At the BEEF-vdW level, TaNO (I41md) (+0.75% biaxial strain in the (001) plane) shows a volume of 14 Å³/atom. In the lab, unstrained TaNO (P21/c) shows a volume of 10.66 Å³/atom (diffraction). At the PBEsol level, Cd3SbBr3 (Pm) shows a volume of 37 Å³/atom. At the r²SCAN+SOC level, Ga2ZnPdSr (I-4m2) shows a volume of 20 Å³/atom. According to LDA, RhSr2 (Fm-3m) has a volume of 28 Å³/atom.